Computed values

| formula | space group | case | method | remark | result | observed |
|---|---|---|---|---|---|---|
| In2AlAsSb2 | I-4m2, No. 119 | +1.5% biaxial strain in the (001) plane | r²SCAN | - | ε_zz (z normal to the (001) plane) -1.558 % | - |
| BeCdSn2P4 | I-4, No. 82 | - | PBEsol | doubtful | direction-averaged optical dielectric constant 12.21; mean long-wavelength refractive index 3.495 | - |
| germanium ditelluride | Pbcn, No. 60 | - | r²SCAN | - | longest Ge–neighbour distance in the first coordination sphere 3.185 Å | - |
| CsLiGeF6 | P312, No. 149 | - | r2SCAN+rVV10 | - | ΔH_f -3.00 eV per atom | - |
| Cs2PuBr5Cl | Cm | - | r²SCAN | doubtful: it includes the strain energy of another functional's geometry | Cs2PuCl6–Cs2PuBr6 mixing energy (P-3m1 endmembers as reference) 1.837 meV per atom | - |
| Pb5S4Te | R-3m, No. 166 | +2% biaxial strain in the (11-20) plane | PBEsol | without LO-TO splitting | highest-frequency Γ mode without LO–TO splitting 222 cm⁻¹ | - |
| Gd2Ni2Si5Ge | Amm2, No. 38 | - | PBEsol | without LO-TO splitting | highest-frequency Γ mode without LO–TO splitting 413 cm⁻¹ | - |
| Cu2C4N2H4IBr | P1 | - | LDA | doubtful | conduction-band effective mass 2.54 m_0 | - |
| pyrite-type magnesium ditelluride | Pa-3, No. 205 | - | r²SCAN | - | atomic volume 29.6 Å3/atom | volume 28.89 Å³/atom (diffraction) |
| VW | Fd-3m, No. 227 | 2 + 2 superlattice | PET-OMAD-S (machine-learned potential) | - | atomic volume 14.4 Å3/atom | - |
| MgCdGe4 | P2/m, No. 10 | - | HSE06 | - | average DOS within approximately ±0.4 eV of the Fermi level 0.209 states/eV per atom; MgGe2–CdGe2 mixing energy (R-3m endmembers as reference) 9.403 meV per atom | - |
| Sr2Fe2OS2Cl2 | I4/mmm, No. 139 | +2% uniaxial strain along [001], other dimensions held | r²SCAN | - | calculated VBM–CBM gap 0.00 eV | - |
| TiPdGe | P-62m, No. 189 | - | HSE06 | - | calculated VBM–CBM gap 0.00 eV | - |
| MgSnSe2 | R-3m, No. 166 | - | PET-OMAD-S (machine-learned potential) | - | ΔH_f -0.82 eV per atom | - |
| dimolybdenum nitride | P-31m, No. 162 | on the lattice of Nb2N | r²SCAN | doubtful | ρ(300 K) 84.8 uOhm cm | - |
| GaBNP | P3m1 | -3.6% biaxial strain in the (0001) plane, other dimensions held | PBEsol | - | avg. NN distance r_NN 1.739 Å; minimum distance from N to its nearest neighbors 1.561 Å; longest N–neighbour distance in the first coordination sphere 1.561 Å | - |
| wurtzite silicon carbide | - | -1.2% uniaxial strain along [1-100] | r²SCAN | - | average Poisson strain 0.159 % | - |
| AlBN2 | Cm | +1.5% biaxial strain in the (001) plane | rev-vdW-DF2 | - | strain energy E_s 6.229 meV per atom; average of the two in-plane principal stresses (tension taken as positive) 7.340 GPa | - |
| ZrCuIn | P6_3mc, No. 186 | - | r2SCAN+SOC | - | average DOS within approximately ±0.2 eV of the Fermi level 0.266 states/eV per atom | - |
| Au3Ga2 | P-3m1, No. 164 | - | PBEsol | - | average DOS within approximately ±0.2 eV of the Fermi level 0.294 states/eV per atom | - |
| delafossite silver aluminate | R-3m, No. 166 | - | PBEsol | - | atomic volume 11.0 Å3/atom | AgAlO2 (P63/mmc): volume 11.09 Å³/atom (diffraction) |
| WRu3 | P6_3/mmc, No. 194 | - | PBEsol | - | average DOS within approximately ±0.2 eV of the Fermi level 0.981 states/eV per atom | - |
| Rb2PdF3Br | Amm2, No. 38 | - | GAM | - | atomic volume 23.8 Å3/atom | - |
| magnesium selenate | I-4, No. 82 | - | HSE06 | - | calculated VBM–CBM gap 6.29 eV | - |